| formula | symmetry | system | functional | remark | result | experimental value |
|---|---|---|---|---|---|---|
| ScZnRbBr₆ | P312 | - | r²SCAN | doubtful | reciprocal of the direction-averaged inverse hole effective mass 2.076 m0 | - |
| VPtAl2 | P4/mmm | - | vdW-DF2 | - | lowest q = 0 optical phonon frequency ν_opt (minus sign if imaginary) 107.2 cm⁻¹ | - |
| AuRb₃Br₂ | I4/mmm | - | PET-OMat-S (machine-learned potential) | - | bulk modulus 10 GPa | - |
| SnCdNaCsS₄ | I-4 | - | PET-OMAD-S (machine-learned potential) | - | E_form -0.83 eV atom⁻¹ | - |
| GaB₃As₃Sb | P3m1 | - | GGA-PBEsol | without LO-TO splitting | top zone-centre optical mode 655 cm⁻¹ | - |
| InTl₃Fr₂Cl₆ | Amm2 | - | GGA-PBEsol | without LO-TO splitting | top zone-centre optical mode 157 cm⁻¹ | - |
| AgNiSrSi₂ | F222 | - | r²SCAN | - | V/N 18.2 Å³ per atom | - |
| GaSnRbF₆ | P1 | - | RS-DDH | - | calculated bandgap 7.57 eV | - |
| W₃Ta₂Nb | Cmm2 | - | LDA | - | V/N 16.3 Å³ per atom | - |
| D019 GaTi₃ | P6₃/mmc | - | HSE12s | - | V/N 16.1 Å³ per atom | volume 16.54 Å³/atom (diffraction) |
| HgZn4STe4 | I-4 | - | HLE16 | - | reciprocal of the direction-averaged inverse hole effective mass 0.362 m0 | - |
| GaIn₃P₃As | Cm | - | GGA-PBEsol | - | calculated bandgap 0.31 eV | - |
| AlAgSiS₄ | I-4 | - | PET-OMAD-S (machine-learned potential) | - | elastic modulus C44 31.22 GPa; Poisson's ratio (Voigt–Reuss–Hill average) 0.261; polycrystalline longitudinal elastic wave velocity v_l 4.666 km/s; speed of sound (shear waves, polycrystal) 2.654 km/s; elastic Debye temperature θ_D 320.5 K | - |
| V₂MoC₂ | R-3m | same cell size and shape as ZrV₂C₂ | AM05 | - | D(E) averaged from about 0.2 eV below to about 0.2 eV above E_F 0.880 states/eV per atom | - |
| Pb₃Fe₂Mn | Cmmm | - | GGA-PBEsol | - | V/N 19.2 Å³ per atom | - |
| Al₄GaAs₄Sb | Imm2 | - | GFN1-xTB (tight binding) | - | V/N 22.9 Å³ per atom | - |
| PtTiNbSe₆ | P3m1 | - | r2SCAN+D3(BJ) | - | E_form -0.89 eV atom⁻¹ | - |
| RbNaPH | P3m1 | - | GGA-PBEsol | - | static dielectric constant 10.8 | - |
| BiSnCu | F-43m | pressurized to 3 GPa | GGA-PBEsol | - | lowest q = 0 optical phonon frequency ν_opt (minus sign if imaginary) 98.84 cm⁻¹ | - |
| AuLaGe | P-6m2 | - | PET-OMat-S (machine-learned potential) | - | V/N 24.3 Å³ per atom | AuLaGe (P63mc): volume 23.45 Å³/atom (diffraction) |
| Zn₃Hg₄Se₂Te₅ | R3m | +1.6% (11-20) biaxial strain | GGA-PBEsol | - | energy difference ΔE with respect to the unstrained lattice 3.544 meV/atom; average in-plane normal stress (+ tensile, − compressive) 1.213 GPa | - |
| GaCl₂Br | C2/m | - | PBEsol+D3(BJ) | - | V/N 28.0 Å³ per atom | - |
| Ca8Zn3Ag | P422 | - | PET-MAD-S 1.6 (machine-learned potential) | - | E_form -0.16 eV atom⁻¹ | - |
| Ni₄RhTa | F-43m | +1.5% (001) biaxial strain | SCAN+rVV10 | - | D(E) averaged from about 0.2 eV below to about 0.2 eV above E_F 1.046 states/eV per atom | - |